Computed values

crystal; space group; system; theory; remark; result; expt.
TaWS2Te2; Cm; -; PET-OMAD-S (machine-learned potential); doubtful: it includes the strain energy of another functional's geometry; formation enthalpy -0.59 eV atom⁻¹; -
HfSnO4; P2_1/m; (010) slab, 6.9 Å slab; RPBE; -; ionization potential 6.55 eV; -
sodium thioarsenate (Na3AsS4); P-42_1c; (001) slab, 10.8 Å slab; HSE06@PBE; -; CBM depth below vacuum 3.80 eV; -
CuInSn2P4; I-4; neutral Sn monovacancy (site 1 of 2), pure-element reservoirs, 32-atom supercell; DFT-LDA; doubtful: it includes the strain energy of another functional's geometry; formation energy 3.70 eV; -
yttrium orthoaluminate (YAlO3); R-3c; (11-20) slab, 10.6 Å slab; SevenNet-l3i5 (machine-learned potential); -; surface energy σ 1.21 J m-2; -
CsRb3H4; Pm-3m; -; GGA-PBEsol; -; "theoretical density 2.979 g/cc; average nearest-neighbour interatomic distance 3.015 Å; lattice parameter along the a axis 6.030 Å; mean bond length at the Rb site for 6-fold coordination 3.015 Å; mean bond length at the Cs site for 6-fold coordination 3.015 Å"; -
marcasite-type iron diselenide; -; (010) slab, 14.5 Å slab; HSEsol; doubtful; calculated band gap Eg 0.81 eV; bulk FeSe2 (orthorhombic, Pnnm): band gap 1.0 eV
Au2P3; C2/m; -; r²SCAN; -; "lattice parameter along the a axis 5.888 Å; length of lattice vector b 14.44 Å; cell parameter along the c axis 4.729 Å; theoretical density 8.440 g/cc; average nearest-neighbour interatomic distance 2.262 Å; cell angle beta (conventional cell) 107.6 degrees"; a = 5.863, b = 14.439, c = 4.674 Å (X-ray diffraction, on the paper's own axes)
Li4CdP2; R-3m; -; PET-MAD-S 1.6 (machine-learned potential); -; "elastic tensor component C44 11.96 GPa; VRH Poisson's ratio 0.214"; -
cesium hexafluoroantimonate (CsSbF6); R-3; (11-20) slab, 7.6 Å slab; r²SCAN; doubtful; CBM depth below vacuum 3.64 eV; -
SnWS2TeSe; P3m1; -; rVV10; -; electronic DOS in a window of about ±0.4 eV centered on the Fermi energy 0.253 states/eV per atom; -
Al2FeCo3; P-3m1; -; MACE-MPA-0 (machine-learned potential); -; K0 192 GPa; -
TiNbRu2; P4/mmm; (110) slab, 4.3 Å slab; r²SCAN; doubtful: it includes the strain energy of another functional's geometry; surface energy σ 2.29 J m-2; -
CsI; Fm-3m; (001) surface, 7.6 Å film; GGA-PBE; -; CBM depth below vacuum 1.43 eV; CsI (Pm-3m): electron affinity 0.1 eV
Ga4AlAs5; R3m; neutral Ga monovacancy (site 3 of 4), pure-element reservoirs, 30-atom supercell; vdW-DF2; doubtful: it includes the strain energy of another functional's geometry; formation energy 1.99 eV; -
scandium aluminate (ScAlO3); R3c; -; GGA-PBE; -; calculated minimum direct band gap 4.812 eV; -
Al4NAs3; I-42m; -; rev-vdW-DF2; doubtful; hole effective mass mh* harmonically averaged over directions 0.590 m₀; -
CrCdSTe; P3m1; (11-20) slab, 7.6 Å slab; GGA-PBEsol; -; largest on-site spin moment 2.816 μ_B; -
CoCuSi2; Pmc21; (010) surface, 17.3 Å film; GGA-PBE; -; "average nearest-neighbour interatomic distance 2.313 Å; height difference between the highest and lowest nuclei in the film 16.03 Å; minimum atomic pair distance r_min 2.260 Å"; -
millerite (NiS); R3m; (11-20) surface, 18.8 Å film; DFT-LDA; -; electronic DOS in a window of about ±0.2 eV centered on the Fermi energy 0.430 states/eV per atom; -
SnSi3Ge2N8; Pm; -; r²SCAN; -; mixing energy relative to SnGe5N8 and SnSi5N8 in the Pm structure 12.59 meV atom⁻¹; -
tantalum phosphide (TaP); I4_1md; (110) slab, 7.1 Å slab; r²SCAN; -; surface energy σ 2.41 J m-2; -
Ge2SiC; P3m1; (11-20) slab, 5.3 Å slab; r²SCAN; -; electronic DOS in a window of about ±0.2 eV centered on the Fermi energy 0.556 states/eV per atom; -
Si3C; P3m1; (11-20) slab, 5.1 Å slab; GGA-PBE; -; "average nearest-neighbour interatomic distance 1.979 Å; height difference between the highest and lowest nuclei in the film 4.380 Å; minimum atomic pair distance r_min 1.804 Å"; -
1T-lithium titanium disulfide; -; As on the S site, with 5.56% arsenic; GGA-PBEsol; -; electronic DOS in a window of about ±0.4 eV centered on the Fermi energy 0.433 states/eV per atom; -
Sn2GeSiC2N8; Pm; -; PET-OMat-S+D3(BJ) (machine-learned potential); -; V/N 11.2 Å³ per atom; -
KO3Br; R3m; -; r²SCAN; -; "lattice parameter along the a axis 5.952 Å; cell parameter along the c axis 8.200 Å"; a = 6.01, c = 8.162 Å (295 K, powder X-ray diffraction)
ScInGa2O6; P-3m1; (10-10) slab, 8.6 Å slab; GGA-PBE; -; CBM depth below vacuum 4.38 eV; -
ruthenium aluminide (RuAl); -; (110)-oriented film, ≈12 Å thick, Al → Zr substitution at the outermost Al sites; DFT-LDA; -; electronic DOS in a window of about ±0.2 eV centered on the Fermi energy 0.769 states/eV per atom; -
Li2AuP; P6_3/mmc; (0001) slab, 15.6 Å slab; r2SCAN+SOC; -; surface energy σ 0.44 J m-2; -
HfZrTiN3; P3m1; neutral Hf monovacancy, simulation box of 24 atoms; GGA-PBEsol; -; "mean outward relaxation of the nearest neighbours around the defect 0.083 Å; maximum atomic displacement in the host lattice 0.114 Å"; -
tin (Sn); P6_3/mmc; (0001) slab, d_slab = 7.7 Å, hydrogen termination; rVV10; -; CBM depth below vacuum 4.78 eV; -